Computed values

diamond cubic Sn was studied in r²SCAN, where its D(EF) equals 0.016 states/eV per atom.
LaYCu2Sb4 (P4mm) (-2.4% biaxial strain in the (110) plane) was studied in PBEsol, where its lattice constant a equals 4.278 Å, its unit-cell edge length c equals 9.735 Å, its volumetric mass density equals 7.854 g/cm³, its avg. NN distance rNN equals 2.824 Å, its shortest center-to-vertex distance in the Cu coordination polyhedron equals 2.617 Å and its maximum distance from Cu to its first-shell neighbors equals 2.620 Å.
CaB2PtO6 (No. 148) was studied in r²SCAN (remark: doubtful: it includes the strain energy of another functional's geometry), where its E_form equals -2.2 eV/atom.
Ba2ZnMoO6 (No. 225) (at 4 gigapascals) was studied in PBEsol (remark: without LO-TO splitting), where its highest-frequency Γ mode without LO–TO splitting equals 800 cm^-1. Experimentally, Ba2ZnMoO6 (Fm-3m) at ambient pressure has a highest zone-centre phonon of 785 cm⁻¹ (powder, Raman).
cubic perovskite CsMgF3 was studied in r²SCAN, where its min. optical phonon freq. at Γ (imag. as negative) equals 157.3 cm^-1, its mean high-frequency relative permittivity equals 2.373, its directionally averaged long-wavelength refractive index equals 1.541 and its Δn (ne − no) equals 0.000.
Within PBEsol, Al5InSb6 (P31m) (remark: without LO-TO splitting) is found to have a highest-frequency Γ mode without LO–TO splitting of 313 cm^-1.
RhCo (No. 166) (at 8 gigapascals) was studied in PBEsol, where its magnetic moment equals 1.0 μ_B/atom.
Within PBEsol, B4 MgS ((0001) in-plane biaxial strain of +0.8%) is found to have a lattice constant a of 4.058 Å, a unit-cell edge length c of 6.359 Å, a volumetric mass density of 2.064 g/cm³, an avg. NN distance rNN of 2.452 Å, a shortest center-to-vertex distance in the S coordination polyhedron of 2.452 Å and a maximum distance from S to its first-shell neighbors of 2.455 Å. In the lab, unstrained MgS (cubic, Fm-3m) shows a density of 2.68 g/cm³ (298 K).
Within PBE, InPS4 (No. 82) (+2% equibiaxial strain in (001), other strain components zero) (remark: without LO-TO splitting) is found to have a highest-frequency Γ mode without LO–TO splitting of 520 cm^-1.
Within rigid-ion Morse (force field), reidite (ZrSiO4) (+2% equibiaxial strain in (100), other strain components zero) is found to have an E(ε) − E(0) of 14.13 meV/atom and an average in-plane normal stress (+ tensile, − compressive) of 10.67 GPa.
Within PBE+D3(BJ), 2H-SnS2 (P-3m1) is found to have a cell volume per atom of 23 Å^3/atom.
Within LDA, RbCdScN2 (P-4m2) is found to have a static dielectric constant of 13.